Within r²SCAN+SOC, hexagonal Y$_2$Ag$_2$Te (P$\bar{6}$m2) (constrained to the Y$_2$Cu$_2$Te lattice) is found to have a density of states within about 0.2 eV of the Fermi level of 0.504 states/eV per atom. Within PET-OMat-S (machine-learned potential), orthorhombic Sc$_2$HfN (Immm) (+1.2% (001) biaxial strain) is found to have a lowest optical phonon at the zone centre (negative if imaginary) of 146.0 cm⁻¹. tetragonal Cs$_2$TeCl$_2$Br$_4$ (I4/mmm) was studied in PBEsol, where its formation energy equals -1.30 eV/atom. Within PET-OMAD-S (machine-learned potential), hexagonal Ag$_3$Al (P$\bar{6}$m2) is found to have an elastic constant C44 of 28.41 GPa, a Poisson's ratio (Hill average) of 0.374, a longitudinal speed of sound in a polycrystal of 4.106 km/s, a transverse speed of sound in a polycrystal of 1.839 km/s and an elastic Debye temperature of 243.4 K. cubic PdMn$_7$ (Fm$\bar{3}$m) (-3% (001) biaxial strain) was studied in r²SCAN, where its density of states within about 0.2 eV of the Fermi level equals 0.670 states/eV per atom, its spin polarisation near the Fermi level equals -51.85 % and its largest spin moment on one atom equals 3.856 μB. Within HSE06, Cr$_2$AlB$_2$ MAB phase is found to have a density of states within about 0.4 eV of the Fermi level of 0.406 states/eV per atom. HfPt2S5Se (P3m1) was studied in r²SCAN+D3(BJ), where its density equals 7.401 g/cm³, its mean distance to the nearest neighbour equals 2.451 Å, its lattice constant a equals 3.590 Å, its lattice constant c equals 16.24 Å and its mean distance from the Hf site to its 6 nearest neighbours equals 2.582 Å. Within r²SCAN, rhombohedral ordered In$_{0.75}$Ga$_{0.25}$P$_{0.75}$Sb$_{0.25}$ (R3m) (uniaxially strained by -1.5% along [1$\bar{1}$00]) is found to have a mean transverse strain of 0.396 %. monoclinic ScAs$_3$Se$_4$Te$_2$ (Cm) was studied in HSE06+D3(BJ), where its computed band gap equals 0.93 eV. Within r²SCAN+D3(BJ)-ATM, monoclinic Ag$_2$ZnSiO$_4$ (Pc) is found to have a volume of 12.9 Å³/atom. As measured, it has a volume of 12.98 Å³/atom (diffraction). Within PET-OMat-S (machine-learned potential), tetragonal Mn$_2$GaSi (P4/mmm) (constrained to the Mn$_2$AlSi lattice) (remark: without LO-TO splitting) is found to have a highest zone-center phonon of 327 cm-1. Within SevenNet-l3i5 (machine-learned potential), orthorhombic KCuO (Cmcm) is found to have a shear modulus (Hill average) of 8.88 GPa, a Young's modulus (Hill average) of 23.99 GPa, a Poisson's ratio (Hill average) of 0.351, a longitudinal speed of sound in a polycrystal of 3.602 km/s, a transverse speed of sound in a polycrystal of 1.725 km/s and an elastic Debye temperature of 206.1 K. InAl4Sb5 (Imm2) was studied in PBEsol (remark: doubtful), where its electron effective mass equals 0.07 m_e. Within LDA, tetragonal Ta$_3$Au (P4/mmm) is found to have a volume of 17.0 Å³/atom. Experiment gives Ta3Au (Pm-3n) a volume of 17.78 Å³/atom (diffraction). Within HSE06, SrCuGe3 (I4mm) is found to have a lowest optical phonon at the zone centre (negative if imaginary) of 93.67 cm⁻¹. Within r²SCAN, cubic MoGa$_3$ (Pm$\bar{3}$m) is found to have a density of states within about 0.2 eV of the Fermi level of 0.539 states/eV per atom, a mean Fermi velocity of 6.093 10⁵ m/s, a spin polarisation near the Fermi level of 8.41 % and a largest spin moment on one atom of 1.377 μB.